Rb2SiF6 (Fm-3m): calculated and measured properties

Lattice constant a
- calculated, r2SCAN: 8.386 Å
- calculated, PBEsol: 8.399 Å
- expt.: 8.45 Å (K2PtCl6 type)
- expt.: 8.47 Å (J1_1 (K2PtCl6 type), diffraction)
- expt.: 8.446 Å (293 K, powder X-ray diffraction)

Formation energy
- calculated, PET-MAD-S 1.6 (machine-learned potential): -3.444 eV/atom
- calculated, PBE: -3.146 eV/atom
- calculated, PBEsol+D3: -3.376 eV/atom
- calculated, MS2: -3.055 eV/atom
- calculated, SevenNet-l3i5 (machine-learned potential): -3.194 eV/atom
- calculated, r2SCAN: -3.42 eV/atom
- calculated, LDA: -3.529 eV/atom
- calculated, r2SCAN0: -3.509 eV/atom
- calculated, PBEsol: -3.197 eV/atom
- calculated, r2SCAN+rVV10: -3.463 eV/atom
- calculated, SevenNet-0 (machine-learned potential): -3.128 eV/atom
- expt.: -2838 kJ/mol, or -3.268 eV/atom (formation enthalpy, single crystal, 298 K)
- expt.: -678.4 kcal/mol, or -3.269 eV/atom (formation enthalpy, 298 K)

Density
- calculated, r2SCAN: 3.5 g/cm³
- calculated, PBEsol: 3.508 g/cm³
- calculated, r2SCAN0: 3.55 g/cm³
- calculated, r2SCAN+rVV10: 3.64 g/cm³
- expt.: 3.332 g/cm³
- expt.: 3.34 g/cm³

Highest zone-center phonon (calculated without LO-TO splitting)
- calculated, r2SCAN: 726 cm⁻¹
- calculated, r2SCAN+rVV10: 727 cm⁻¹
- calculated, PBEsol: 717.5 cm⁻¹
- expt.: 732 cm⁻¹ (powder, infrared absorption in Nujol mull)